crystal, symmetry, observed, functional, remark, result
AuGeY, "P6₃mc, No. 186", volume = 20.52 Å³/atom (diffraction), PBEsol, -, volume 20.3 Å³ per atom
Al₅CuTa₂, "P4/mmm, No. 123", -, PET-OMAD-S (machine-learned potential), without LO-TO splitting, highest-frequency Γ mode without LO–TO splitting 346 cm-1
AlB2-type B₂Nb, "P6/mmm, No. 191", -, PBE, -, volume 9.3 Å³ per atom
rock-salt IK, -, "shear modulus = 6.01 GPa (rock salt, single crystal, 298 K, Hill average of single-crystal constants, ultrasonic pulse), Young's modulus = 14 GPa, C11 = 26.7 GPa (adiabatic), C12 = 4.5 GPa (NaCl type, single crystal, 298 K), C44 = 3.7 GPa (rocksalt), Poisson's ratio = 0.289 (rock salt, single crystal, 295 K, Hill average of single-crystal constants, ultrasonic pulse)", PBE, -, Voigt–Reuss–Hill shear modulus 5.68 GPa; polycrystalline Young's modulus (Hill) 14.48 GPa; C11 24.33 GPa; C12 3.85 GPa; C44 3.75 GPa; νH 0.274